DFT results

We ran HSE06 on Nb2WVC4 (Cm, #8) and found that its volume is 10.6 Å³ per atom.
We ran r2SCANh on GdSbO4 (P2/c) and found that its volume is 12.8 Å³ per atom.
When CdZnPb2Sb4 (I-4, #82) is calculated with r²SCAN, the volume is 34.8 Å³ per atom.
When In4Al2AsSb5 (P3m1, #156) is calculated with AM05, the volume is 31.9 Å³ per atom.
We ran optB88-vdW on BaSrGe4As4 (P2/m) and found that its volume is 26.5 Å³ per atom.
When Cd3ZnSe3Te (Pm, #6) (-2.4% biaxial strain in the (010) plane) is calculated with r²SCAN, the volume is 28.1 Å³ per atom.
When Mg2ZrCu (P4/mmm, #123) is calculated with LDA, the volume is 17.5 Å³ per atom.
As measured, HgTe (F-43m) has a volume of 33.70 Å³/atom (diffraction). We ran PBEsol0 on HgTe (P42/mnm, #136) and found that its volume is 35.6 Å³ per atom.
We ran HSE06 on Sc9Hf2Zr (Immm, #71) and found that its volume is 24.4 Å³ per atom.
When InGa2N3 (I-4m2, #119) is calculated with r²SCAN, the volume is 12.7 Å³ per atom.
We ran r²SCAN on ordered In0.4Al0.6P (I-4m2, #119) and found that its volume is 22.4 Å³ per atom.
We ran HSE06+D3 on HgAt2 (P42/nmc, #137) and found that its volume is 44.4 Å³ per atom.
When unstrained CdS (F-43m) is measured, the volume is 24.81 Å³/atom (diffraction). We ran AM05 on rock-salt CdS (Fm-3m) (+1% biaxial strain in the (001) plane) and found that its volume is 20.1 Å³ per atom.
When CaLaAuGa (F-43m, #216) is calculated with PET-OMat-S (machine-learned potential), the volume is 25.9 Å³ per atom.
When W3Rh5 (Amm2, #38) is calculated with PBEsol, the volume is 14.2 Å³ per atom.
As measured, unstrained Cu3SbS4 (I-42m) has a volume of 19.49 Å³/atom (diffraction). When Cu3SbS4 (P-43m) (-1.2% uniaxial strain along [111]) is calculated with PET-OMat-S (machine-learned potential), the volume is 19.8 Å³ per atom.